Computed values

Task: estimate the r2SCAN result for RbAlTiO4 [P63].
Answer: calculated direct gap Eg^dir 5.12 eV

Q: What does r²SCAN+U give for CrMn3Li2O8 [C2/m, No. 12]?
A: The formation energy from the elements is -2.2 eV/atom.

Q: What does r2SCAN give for GaZnLa [Pnma, No. 62]?
A: The incompressibility is 58 GPa.

Q: What does r²SCAN+rVV10 give for Mn3Br2Cl5 [P-1, No. 2]?
A: The magnetization M is 0.0 μ_B/atom.

Q: What does r²SCAN+U give for VFe3O6 [R3, No. 146]?
A: The maximum local magnetic moment is 3.90 Bohr magnetons, the μ_0M_s is 0.34 T and the energy of the lowest non-ferromagnetic order relative to the ferromagnetic state is -212 meV per magnetic atom.

Task: estimate the r2SCAN result for EuLiRb2Cl6 [Fm-3m, No. 225].
Answer: formation energy from the elements -2.3 eV/atom

Task: estimate the r²SCAN+U result for CrNa2O3 [Fddd, No. 70].
Answer: formation energy from the elements -2.0 eV/atom

Task: estimate the r2SCAN result for SrAlPbH [P3m1].
Answer: mass density 5.80 g/cm³, energy relative to competing phases -10 meV/atom and cohesion energy 3.10 eV/atom

Q: What does PBEsol give for Sn2Ni2Ac [P21/m, No. 11]?
A: The formation energy from the elements is -0.6 eV/atom.

Task: estimate the r²SCAN+rVV10 result for NiVF6 [R-3].
Answer: calculated energy gap 0.8 eV

Q: What does r²SCAN+U give for V3ScNaO5 [P2/m, No. 10]?
A: The mass density is 4.68 g/cm³ and the energy relative to competing phases is 27 meV/atom.

Q: What does r²SCAN+rVV10 give for Rb2Pb2O3 [P42/nnm]?
A: The mass density is 6.33 g/cm³, the energy relative to competing phases is 16 meV/atom and the cohesion energy is 3.76 eV/atom.

Q: What does r²SCAN+D4 give for CuYTeS [P21/c, No. 14]?
A: The magnetization M is 0.0 μ_B/atom.

Task: estimate the r2SCAN result for LiAuCl2 [P2/c].
Answer: magnetization M 0.0 μ_B/atom

Q: What does r²SCAN+rVV10 give for H22Si12C4O21 [R3, No. 146]?
A: The formation energy from the elements is -1.7 eV/atom.

Task: estimate the r2SCAN result for strontium orthotitanate (Sr2TiO4) [P21/m, No. 11].
Answer: magnetization M 0.0 μ_B/atom

Task: estimate the r2SCAN result for eta-aluminum fluoride.
Answer: shear modulus G 62.2 GPa and modulus of elasticity in tension 149 GPa

Task: estimate the r2SCAN result for Zn4Au3Ir [Pmm2, No. 25].
Answer: formation energy from the elements -0.2 eV/atom

Q: What does r2SCAN give for Al6TcTi [P4/mmm, No. 123]?
A: The mass density is 4.27 g/cm³, the energy relative to competing phases is 17 meV/atom, the cohesion energy is 4.51 eV/atom and the total DOS at the Fermi energy is 0.22 per eV per atom.

Q: What does PBE give for NiAs-type CrTe [P63/mmc]?
A: The volume per atom is 23 Å3/atom.
Measurements on it find a volume of 21.31 Å³/atom (diffraction).

Task: estimate the HSE06 result for CsNaTiS3 [Cmcm].
Answer: calculated direct gap Eg^dir 2.35 eV

Task: estimate the PBE result for CuKO [I4/mmm, No. 139].
Answer: magnetization M 0.0 μ_B/atom

Q: What does r²SCAN+rVV10 give for KMgPO4·H2O [Pmn21]?
A: The mass density is 2.74 g/cm³, the energy relative to competing phases is -20 meV/atom and the cohesion energy is 4.79 eV/atom.

Q: What does r2SCAN give for NaTmTe2 [R-3m] (remark: 4f moments left out)?
A: The magnetization M is 0.0 μ_B/atom.

Q: What does r2SCAN give for AlPt4Sc [I4/mmm, No. 139]?
A: The shear modulus G is 86 GPa and the modulus of elasticity in tension is 226 GPa.

Task: estimate the PBE result for TiCaAg2O4 [Pnnm, No. 58].
Answer: mass density 5.32 g/cm³, energy relative to competing phases 53 meV/atom and cohesion energy 5.04 eV/atom

Q: What does r²SCAN+U give for TcCrLiO4 [P21, No. 4]?
A: The magnetization M is 0.0 μ_B/atom.

Task: estimate the r²SCAN+D4 result for C6H2O4Cl2 [P21/c, No. 14].
Answer: formation energy from the elements -0.5 eV/atom

Task: estimate the r²SCAN+U result for FeCo2Ba3O8 [P3m1, No. 156].
Answer: volume per atom 15 Å3/atom

Task: estimate the r2SCAN result for Rh5Sc2UB2 [P4/mbm, No. 127].
Answer: mass density 9.86 g/cm³, cohesion energy 6.07 eV/atom and total DOS at the Fermi energy 0.471 per eV per atom

Q: What does PBE give for calcium fluoroberyllate (CaBeF4) [P6222, No. 180]?
A: The formation energy from the elements is -3.6 eV/atom.

Q: What does PET-OMat corrected by r²SCAN give for Zr5NiSb3 [P63/mcm]?
A: The volumetric enthalpy of fusion (based on cold-crystal density) is 2.73 kJ/cm³.